Calculated properties

r2SCAN+rVV10 predicts that monoclinic KHg2NbMo2Te2Se4 (Cm, monoclinic) has a computed energy gap of 0.41 eV. DD-r2SCANH with spin-orbit coupling gives tetragonal RbBaSnNbO6 (P4/nmm, tetragonal) a computed energy gap of 5.53 eV. r²SCAN gives rock-salt InAs (Fm-3m) an enthalpy of formation of -0.15 eV/atom. In experiments on InAs (F-43m), the formation enthalpy is -0.304 eV/atom (298 K). r²SCAN gives Lu9Fe5C9 (P21/m) (remark: the magnetic order is undecided) a total magnetic moment per atom of 0.00 μB/atom. r²SCAN predicts that monoclinic nickel rhenium oxide NiReO4 (P2/c, monoclinic) has a maximum magnetic moment on an individual atom of 1.50 μB, a magnetic polarization J of 0.19 T, an abs(P(EF)) of 100 % and a lowest energy among non-FM spin configurations, referenced to FM of 48 meV per magnetic atom. r²SCAN predicts that rhombohedral thorium protactinium carbide Th3PaC4 (R-3m, rhombohedral) has a calculated density of 10.86 g/cm³, a decomposition energy (negative if stable) of -4 meV/atom, an atomisation energy per atom of 7.30 eV/atom and a DOS(EF) of 0.32 per eV per atom. r²SCAN gives FeNi7 (Fm-3m) a total magnetic moment per atom of 1.00 μB/atom. strained cells' stresses (r2SCAN+rVV10) predicts that Mg2Sn2AsP3 (C2) has a P-wave modulus (AMSET input) of 99 GPa. r2SCAN+rVV10 predicts that monoclinic cadmium telluride CdTe3 (C2/c, monoclinic) has a shear modulus of 18 GPa and an E-modulus of 43 GPa. HSE06 gives AlSiTe (R-3m) a smallest vertical energy difference, up to 5 eV, between the electron band and the next band near the conduction band edge in HSE06 of 0.10 eV and a limited density-of-states mass md for electrons with the HSE06 hybrid functional of 2.07 m₀. r²SCAN gives the (110) surface plane of tetragonal MnGe2O6 (P42/mnm, tetragonal) an ionization potential (IP) of 7.77 eV. r²SCAN gives hexagonal silver oxide AgO (P6222, hexagonal) a volume per atom of 13.0 A^3/atom. Measurements on AgO (C2/c) find a volume of 13.31 Å³/atom (diffraction). phonons at Γ and the response to a field (r2SCAN+rVV10) gives triclinic copper cadmium phosphide Cu2CdP8 (P1, triclinic) a relative permittivity εr (static, AMSET input) of 15.1 and an effective PO phonon energy ħω_PO of 12 meV. r2SCAN+rVV10 gives NaSbTeSe (R3m) an enthalpy of formation of -0.63 eV/atom. r2SCAN+DMFT at 600 K with a fixed double counting, paramagnetic, with an assumed rate for phonons predicts that tetragonal intermetallic Fe3Cu3Zn2 (P4/mmm, tetragonal) (double counting: fixed, bands: r2scan, kelvin: 600) has a ρ (paramagnetic, DMFT, T = 600 K) of 75 micro-ohm cm and a S(600 K) from paramagnetic DMFT of -7 μV/K. r²SCAN gives triclinic hafnium titanium tin oxide Hf4TiSn3O16 (P1, triclinic) a calculated density of 8.03 g/cm³, a decomposition energy (negative if stable) of 34 meV/atom and an atomisation energy per atom of 6.54 eV/atom. r²SCAN gives LaPtTaO6 (P312) a shear modulus of 47 GPa and an E-modulus of 128 GPa. at 1064 nm, r2SCAN carried to HSE06's gap by Miller's rule predicts that rhombohedral lead zirconium titanium oxide Pb2ZrTiO6 (R3m, rhombohedral) (wavelength: 1064) has a maximum phase-matched d_eff at 1064 nm of 2.43 pm/V, a nonlinear optical figure of merit d²/n³ for phase matching at 1064 nm of 0.42 pm²/V², an orientationally averaged second-order non-linear coefficient d for a 1064 nm pump of 7.23 pm/V and a largest second-harmonic d coefficient for all-parallel polarisations at a fundamental wavelength of 1064 nm of 12.80 pm/V. r2SCAN+rVV10 gives cubic strontium neodymium oxide Sr3NdO4 (Pm-3m, cubic) a compression modulus of 112 GPa. r²SCAN predicts that cubic Tm8CAs6 (Fm-3m, cubic) (remark: 4f levels left out) has a computed energy gap of 0.00 eV. r2SCAN with the gap of HSE06, with independent particles predicts that rhombohedral Ba2La2MgTi3O12 (R-3, rhombohedral) has an extinction coefficient κ of the film at a wavelength of 193 nm of 0.96 and a thin-film refractive index (n) at λ = 193 nm of 2.21. optB86b-vdW gives rhombohedral GaSiTe (R-3m, rhombohedral) an enthalpy of formation of -0.19 eV/atom. r²SCAN predicts that tetragonal intermetallic CoZn2Al6 (I4/mmm, tetragonal) has a calculated density of 3.97 g/cm³, a decomposition energy (negative if stable) of 71 meV/atom, an atomisation energy per atom of 3.35 eV/atom and a DOS(EF) of 0.35 per eV per atom. an optimally tuned hybrid with spin-orbit coupling gives orthorhombic Zn2AlAsSe2 (Cmc21, orthorhombic) a computed energy gap of 3.01 eV. anisotropic Eliashberg theory in r2SCAN gives orthorhombic Pd2GeAs (Pmn21, orthorhombic) a Tc within anisotropic Migdal-Eliashberg theory at the r2SCAN level of 1.8 K. a thermal average over PBEsol's bands (fitted to HSE06's) predicts that tetragonal barium copper selenide BaCu2Se2 (I4/mmm, tetragonal) has a HSE06 conductivity effective mass of electrons of 0.360 m₀. r²SCAN gives the (111) surface plane of monoclinic Ag4AsPS6 (Cm, monoclinic) a surface energy of 0.24 J m-2. Boltzmann equation in the hybrid HSE06 gives monoclinic ZnAlSiN3 (Cm, monoclinic) (temperature: 300, grain: 20) an average lattice thermal conductivity at 300 K from the Boltzmann transport equation (HSE06) of 67.27 W/(m·K), a phonon thermal conductivity κph in the direction where it is lowest, from the Boltzmann equation with HSE06 at 300 K of 57.62 W/(m·K), a lattice thermal conductivity anisotropy ratio κ_max/κ_min at 300 K (BTE, HSE06) of 1.43, an average phonon linewidth-to-frequency ratio at 300 K from the Boltzmann transport equation with HSE06 of 0.46 %, a wave-like tunneling fraction of κL at 300 K from the Boltzmann transport equation with HSE06 of 0.13 % and a directionally averaged HSE06 κL at 300 K with 20 nm grains of 10.6 W/(m·K). r²SCAN predicts that Hf2Ir5InB2 (P4/mbm) has an enthalpy of formation of -0.74 eV/atom. Boltzmann equation in PET-OMAD, on a structure that the potential relaxed and DFT didn't predicts that CdTe2 (Pa-3) (temperature: 300) has an average κL at 300 K (MLIP, BTE) of 0.88 W/(m·K), a highest principal lattice thermal conductivity at 300 K from the Peierls–Boltzmann equation with a machine-learned force field of 0.88 W/(m·K), a min. principal κL (300 K, BTE, MLIP) of 0.88 W/(m·K), a max/min LTC anisotropy at 300 K (MLIP-BTE) of 1.00, an orientation-averaged phonon thermal conductivity at 300 K excluding phonon-isotope scattering (BTE with MLIP force constants) of 0.88 W/(m·K) and a MLIP-predicted mean relative line width of the phonon modes at 300 K from the Peierls-Boltzmann equation of 6.24 %. r²SCAN predicts that tetragonal thallium gallium telluride Tl2Ga4Te9 (P4/m, tetragonal) has a volume per atom of 32.5 A^3/atom. r²SCAN predicts that the (11-26) surface of AlSi2As (R3m) has a surface energy of 1.14 J m-2.